DFT results

Bi2Ga4O9 (space group Pbam) by r²SCAN+D3 → unit-cell parameter a 7.921 Å, b-axis lattice constant 8.280 Å, cell length c 5.888 Å [experiment: a = 7.733, b = 8.173, c = 5.823 Å (293 K, diffraction, on the paper's own axes)]
spinel Ga2O4Zn (space group Fd-3m, cubic) by BLYP → optical permittivity ε_opt 4.30 [experiment: electronic permittivity = 3.78 (single crystal, infrared ellipsometry)]
CsCl-type AuY by PET-MAD (a learned potential that was trained on r²SCAN), at its own relaxed structure and not DFT's → heat of formation -0.9 eV per atom
natrotantite (Na2O11Ta4) by r2SCAN meta-GGA → cell length c 36.703 Å [experiment: c = 36.56 Å (natrotantite)]
Ag by vdW-DF3-opt2 → volume per atom 17 Å³ per atom [experiment: volume = 16.87 Å³/atom (diffraction)]
scheelite-type SrMoO4 (space group I41/a) by revPBE → volume per atom 16 Å³ per atom [experiment: volume = 14.71 Å³/atom (diffraction)]
monazite NdO4P by RPBE → effective isotropic shear modulus μ 45.2 GPa, orientation-averaged Young's modulus 117 GPa, Poisson's ratio (polycrystalline average) 0.293, C11 213 GPa, C12 68.1 GPa, C13 74.4 GPa [experiment: shear modulus = 63 GPa (polycrystal), Young's modulus = 164 GPa (polycrystal)]
Hg3S4Tl2 (space group C2/c, monoclinic) by vdW-DF2 (remark: it relaxed far from the starting structure) → calculated smallest valence-to-conduction band separation at the same k-point 1.57 eV
α′-NaO5V2 by r²SCAN+rVV10 → heat of formation -2.6 eV per atom
AgI2O8V (space group Pccn, orthorhombic) by DFT (PBEsol) → unit-cell parameter a 10.483 Å, b-axis lattice constant 17.894 Å, cell length c 13.927 Å
InN by B3LYP → C33 228 GPa, C44 55.5 GPa, C66 62.9 GPa [experiment: InN (P63mc): C33 = 265 GPa (film, grazing-incidence inelastic x-ray scattering), C44 = 55 GPa (film, grazing-incidence inelastic x-ray scattering), C66 = 58 GPa (film, grazing-incidence inelastic x-ray scattering)]
B3 BeTe by PBE+D3 → heat of formation -0.3 eV per atom
orthorhombic As2BaZn2 by HSEsol → heat of formation -0.8 eV per atom
CCr2Ga (space group P6_3/mmc, hexagonal) by HSE06+D3 → effective isotropic shear modulus μ 109 GPa, orientation-averaged Young's modulus 252 GPa, Poisson's ratio (polycrystalline average) 0.162, C11 280 GPa, C12 81.8 GPa, C13 35.9 GPa
CaAlSiN3 (space group Cc) by r²SCANh → unit-cell parameter a 9.833 Å, b-axis lattice constant 5.638 Å, cell length c 5.031 Å, unit-cell angle β 90.12 °
A15 V3Ga (space group Pm-3n) by DFT-LDA → net spin moment 0.0 μB/atom
trigonal I3Sb by OFR2 → heat of formation -0.3 eV per atom [experiment: formation enthalpy = -100 kJ/mol, or -0.26 eV per atom (at 298 K)]
Bi4Ge3O12 (space group I-43d, cubic) by rVV10 → effective isotropic shear modulus μ 41.0 GPa, orientation-averaged Young's modulus 99.6 GPa, Poisson's ratio (polycrystalline average) 0.214, C11 118 GPa, C12 28.1 GPa, C13 28.1 GPa [experiment: C11 = 115.8 GPa (single crystal, 298 K), C12 = 27 GPa (single crystal, 298 K)]
MnPt (space group P4/mmm) by optB88-vdW (remark: in its own antiferromagnetic order) → net spin moment 0.0 μB/atom
Li2WO3(TeO3) (space group P21/c) by BLYP → volume per atom 13 Å³ per atom [experiment: volume = 12.21 Å³/atom (293 K, diffraction)]
EuGeK2Se5 (space group P2_1/c, monoclinic) by r²SCAN0 → heat of formation -1.3 eV per atom
fluorite CdF2 (space group Fm-3m, cubic) by BLYP (remark: of the electrons alone, at long wavelengths) → real part of the refractive index 1.69, Δn 0.000 [experiment: refractive index = 1.576 (fluorite, single crystal, at 589 nm)]
Ba3Se7Th (space group Imm2, orthorhombic) by RPBE → volume per atom 34 Å³ per atom
Si2Th3 (space group P4/mbm, tetragonal) by r²SCANh → net spin moment 0.0 μB/atom